Simulation summary

Task: estimate the r2SCAN+SOC result for rhombohedral MgGe₂ (magnesium germanide) (R3̄m).
Answer: cell volume per atom 20.8 Å3/atom

Task: estimate the GAM result for MgHg2ZnSe4 (R3m) (+2.4% uniaxial strain along [0001]).
Answer: cell volume per atom 29.7 Å3/atom

Task: estimate the SevenNet-0 (machine-learned potential) result for orthorhombic strontium monoaluminate (SrAl₂O₄) (Pnma).
Answer: cell volume per atom 10.5 Å3/atom
Measurements on SrAl2O4 (P21) find a volume of 13.71 Å³/atom (diffraction).

Q: What does LDA give for rutile germanium(IV) oxide?
A: The cell volume per atom is 9.2 Å3/atom.
Experiment gives GeO2 (P42/mnm) a volume of 9.26 Å³/atom (diffraction).

Q: What does r2SCAN-L give for tetragonal HfZr₃Ga₄Sb₄ (hafnium zirconium gallium antimonide) (I4mm)?
A: The cell volume per atom is 21.8 Å3/atom.

Task: estimate the optPBE-vdW result for rhombohedral AuIn₂Pd₂Sb (gold indium palladium antimonide) (R3̄m).
Answer: cell volume per atom 21.6 Å3/atom

Task: estimate the LDA result for LaCu2BiO2Se2 (P4mm).
Answer: cell volume per atom 16.7 Å3/atom

Task: estimate the WC result for tetragonal B₂PbSe₄ (I422).
Answer: cell volume per atom 21.5 Å3/atom

Q: What does r²SCAN give for Nb3Pd (P4/mmm)?
A: The cell volume per atom is 17.2 Å3/atom.

Task: estimate the r²SCAN result for tetragonal intermetallic MnPtCoNi₅ (P4/mmm).
Answer: cell volume per atom 11.6 Å3/atom

Task: estimate the GGA-PBEsol result for orthorhombic iron diarsenide (FeAs₂) (Pnnm).
Answer: cell volume per atom 14.7 Å3/atom
When FeAs2 (Pnnm) is measured, the volume is 15.19 Å³/atom (diffraction).

Q: What does r2SCAN+SOC give for orthorhombic Ag₃Sb (silver antimonide) (Pmmn) (+2.25% equibiaxial strain in (010))?
A: The cell volume per atom is 19.9 Å3/atom.
In the lab, unstrained Ag3Sb (Pmmn) shows a volume of 19.03 Å³/atom (diffraction).